| Compound | Space group | System | Theory | Remark | Result | measured |
|---|---|---|---|---|---|---|
| InGa2BP4 | R3m | -0.5% biaxial strain in the (0001) plane | DFT-r2SCAN | - | volume per atom 19 Å³/atom | - |
| In4Rh3 | #65 | - | PET-OMAD-S (machine-learned potential) | - | bulk modulus B0 133 GPa | - |
| Ba3O9Sn2Zr | #164 | - | DFT-PBEsol | - | theoretical band gap 2.8 eV | - |
| Cd2PPbSb3Sn | #1 | - | DFT-HSE06 | - | volume per atom 33 Å³/atom | - |
| Ge3O8Si | #47 | - | GLLB-SC | - | theoretical direct gap Eg,dir 4.419 eV | - |
| Al2CuSc3 | #123 | - | DFT-HSE06 | - | volume per atom 19 Å³/atom | - |
| D022-Ga3Ti | - | - | DFT-PBEsol | - | c13 52.39 GPa; c33 211.9 GPa; c44 80.41 GPa; VRH Poisson's ratio 0.205; speed of sound (longitudinal, polycrystalline) 5.654 km s⁻¹; transverse wave speed cT in a polycrystalline solid 3.442 km s⁻¹ | - |
| Sr2NiCuAs2 | P-6m2 | - | DFT-PBEsol | doubtful | free-carrier plasma energy in the c direction 0.567 eV | - |
| At2Cl2Cs2Pb | #139 | at a pressure of 6 GPa | DFT (LDA) | - | volume per atom 34 Å³/atom | - |
| Mg2Pb4S3Se3 | #8 | - | DFT-r2SCAN | - | electron band mass 0.29 m_0 | - |
| PtTe | #166 | under biaxial strain of -0.8% in the (0001) plane | OFR2 | - | theoretical band gap 0.0 eV | unstrained PtTe (R-3m): band gap = 0 eV (a metal, no gap) |
| zinc-blende GeSi | #216 | +1% axial strain in the [110] direction | PBEsol on HSE06 bands with spin–orbit coupling | - | isotropic average of the electron mobility at T = 300 K 1260 cm²/Vs; electron mobility parallel to the applied stress at 300 K 2041 cm²/Vs; mean transverse electron mobility (⊥ to the loading axis, 300 K) 869.6 cm²/Vs; isotropically averaged hole mobility (T = 300 K) 2432 cm²/Vs; μp (∥ stress, 300 K) 1307 cm²/Vs; 300 K mobility of holes averaged over directions perpendicular to the stress 2995 cm²/Vs | - |
| tetragonal SiS2 | I-42d | -0.8% biaxial strain in the (110) plane | SOGGA11 | - | volume per atom 26 Å³/atom | unstrained SiS2 (I-42d): volume = 21.34 Å³/atom (diffraction) |
| AlAsIn3P3 | #38 | +2.4% (010) biaxial strain, out-of-plane dimension fixed | DFT-r2SCAN | without LO-TO splitting | highest Γ-point phonon frequency 377 cm-1 | - |
| P2SiZn | #33 | - | DFT-r2SCAN | without LO-TO splitting | highest Γ-point phonon frequency 501 cm-1 | P2SiZn (I-42d): highest zone-centre phonon = 494 cm⁻¹ (optical phonon spectroscopy) |
| YGaF6 | Fm-3m | - | rMGGAC | - | electron band mass 0.62 m_0 | - |